DFT results

Within r2SCAN shifted to the HSE06 gap, Ca2O9PbSi3 (P-1) is found to have a RI at 589 nm (55° from the c axis) of 1.78, a RI at 589 nm (36° from the c axis) of 1.78 and a refractive index n at 45° from [100] (λ = 589 nm) of 1.80. BaEuPBr (R3m) was studied in HSE06 hybrid DFT, where its theoretical lowest direct bandgap equals 1.18 eV. Within r2SCAN meta-GGA, Fe3Ir3Si2 (R3m) is found to have a Fe–Fe nearest-neighbor distance of 2.45 Å, a nearest-neighbour bond length d(Fe–Si) of 2.50 Å, a nearest-neighbour bond length d(Fe–Ir) of 2.51 Å and a nearest-neighbour bond length d(Ir–Si) of 2.52 Å. Within r2SCAN meta-GGA, K3LiCu2F9 (P-3m1) is found to have an electron mass m* in the basal (ab) plane of 13 m₀ and an effective electron mass in the c direction of 26 m₀. Gd3Rh2Cd3 (P-62m) was studied in r2SCAN meta-GGA, where its Gd local moment equals 7.14 μ_B, its Rh local moment equals -0.08 μ_B and its Cd local moment equals 0.04 μ_B. Within r2SCAN meta-GGA, CdNdNi4 (F-43m) (remark: 4f moments left out) is found to have a volume scaling exponent of the magnetic moment of 2.22 and a B of 136 GPa. Ag3F (P2_1/m) was studied in r2SCAN meta-GGA, where its stiffness matrix element C11 equals 132 GPa, its stiffness matrix element C12 equals 67.8 GPa, its stiffness matrix element C13 equals 87.3 GPa, its stiffness matrix element C22 equals 127 GPa, its stiffness matrix element C23 equals 77.0 GPa and its stiffness matrix element C33 equals 111 GPa. Within r2SCAN meta-GGA, CoPt14V (P4/mmm) is found to have a N(EF) including spin-orbit coupling of 1.14 per eV per atom and an E_coh (SOC) of 5.25 eV per atom. Within r2SCAN meta-GGA, Pd4Cu4Au (I4/mmm) is found to have an imaginary part of the dielectric constant due to interband transitions at 3 eV of 9.6 and an imaginary part of the dielectric constant due to interband transitions at 5 eV of 5.5. The 121Sb Mössbauer spectrum of NbSb (Cmcm) was studied in r2SCAN meta-GGA, where its average isomer shift relative to InSb equals 1.24 mm/s. hydrochlorothiazide form I (C7H8ClN3O4S2) was studied in r2SCAN + spin-orbit coupling, where its r²SCAN energy gap with spin-orbit interaction equals 3.50 eV. ZrAu3Zn (C2/m) was studied in r2SCAN meta-GGA, where its resistivity–mean free path product along the worst axis equals 37.9 ×10⁻¹⁶ Ω m². Chevrel-phase KMo6S8 was studied in r2SCAN meta-GGA, where its average Bader volume per K atom equals 19.3 Å³, its average Bader volume per Mo atom equals 13.4 Å³ and its average Bader volume per S atom equals 24.5 Å³. Within HSE06 hybrid DFT, PSi (R3m) is found to have a theoretical VBM–CBM gap of 0.88 eV. When PSi (Cmc21) is measured, the band gap is 1.71 eV. Bi4Ru6O19 (P1) was studied in r2SCAN meta-GGA, where its mean Bader effective charge QB of Bi equals 2.05 e, its mean Bader effective charge QB of Ru equals 1.88 e and its mean Bader effective charge QB of O equals -1.02 e. Within r2SCAN meta-GGA, YAgSi (P-62m) is found to have a R at λ = 450 nm of 48 %, a R at λ = 550 nm of 47 %, a R at λ = 633 nm of 46 % and a R at λ = 650 nm of 47 %.